Simulation summary

Formula, Space group, Method, Result, measured
MnLaO3, "Pnma, #62", "PBEsol+DMFT at 600 K, paramagnetic", largest instantaneous local magnetic moment along one axis from DMFT 4.00 μB; largest long-lived local moment of the paramagnet along a single axis from dynamical mean-field theory 3.9 μB; band gap of the paramagnetic state from DMFT 0.0 eV, band gap 1.3 eV (orthorhombic perovskite)
L12 Pt3Lu, "Pm-3m, #221", DFT-r2SCAN, net magnetization 0.0 μ_B/atom, -
ordered Cs0.25Rb0.75Au, "Pm-3m, #221", DFT-PBE, formation energy -0.3 eV per atom, -
TaMgRbO4, "P2_1/m, #11", DFT-HSE06, net magnetization 0.0 μ_B/atom, -